Simulation summary

monoclinic InGa3N2As2 (Pm), at 4 GPa / DFT-PBE / longest center-to-vertex distance in the As coordination polyhedron: 2.622 Å / volume strain εV: -4.309 %
cubic diamond (C), +3% biaxial strain in the (001) plane, other dimensions held / DFT (LDA) (remark: without LO-TO splitting) / highest-frequency Γ mode without LO–TO splitting: 1270 cm-1; vs experiment: unstrained C (diamond, Fd-3m): highest zone-centre phonon = 1332 cm⁻¹ (single crystal, T2g, Raman)
delafossite CuAlO2 (R-3m) / WC / electron effective mass: 0.64 mₑ
monoclinic W2CO (Cc), at 6 GPa / DFT-PBE / cell volume per atom: 10 Å³ per atom
trigonal ScYAlN3 (P3m1) / MACE-MPA-0 (machine-learned potential) (remark: without LO-TO splitting) / highest-frequency Γ mode without LO–TO splitting: 649 cm-1
C15 SrAl2 / MACE-MPA-0 (machine-learned potential) / cell volume per atom: 24 Å³ per atom
wurtzite ZnTe (P63mc) / DFT-PBE / theoretical Eg: 1.1 eV; vs experiment: ZnTe (P63mc): band gap = 2.3 eV (nanostructure, micro-photoluminescence of single nanowires at room temperature)
monoclinic Sn2GeSi (Pm) / DFT-PBE / minimum distance from Sn to its nearest neighbors: 2.616 Å / longest center-to-vertex distance in the Sn coordination polyhedron: 2.893 Å